First-principles data

formula & symmetry & system & functional & remark & calculated band gap [eV] & measured \\
\hline
TaRu & P4/mmm & -1% biaxial strain in the (110) plane & revTPSS & - & 0.00 & - \\
orthorhombic perovskite TiBaO$_3$ & - & +1% biaxial strain in the (001) plane & PBE0 & - & 4.26 & TiBaO3 (P4mm): band gap 3.2 eV (undoped) \\
FeCuSe$_2$ & P$\bar{4}$2m, no. 111 & - & PW91 & not the ground state & 0.00 & - \\
SiGe$_5$N$_8$ & Pm, no. 6 & +1.5% biaxial strain in the (001) plane, other dimensions held & HSE06@PBE & - & 3.77 & - \\
double perovskite NbInBa$_2$O$_6$ & - & - & PBEsol & - & 3.63 & - \\
delafossite TaAgN$_2$ & R$\bar{3}$m, no. 166 & - & PBE & - & 0.82 & - \\
NbHf$_2$TiSe$_8$ & Cmm2, no. 35 & - & rSCAN & - & 0.00 & - \\
SnSi3 & P3m1 & - & PBEsol & - & 0.00 & - \\
Ni$_3$Ru$_5$ & Pmm2, no. 25 & - & PBEsol & - & 0.00 & - \\
AuSbMo$_2$O$_8$ & P2, no. 3 & - & HSE06@PBE & - & 1.82 & - \\
Mg2AsI & R3m & at 2 GPa & GW (G0W0 from PBE) & - & 1.75 & - \\
gamma-Si$_3$N$_4$ & Fd$\bar{3}$m, no. 227 & - & B3LYP & - & 5.31 & band gap 5.05 eV \\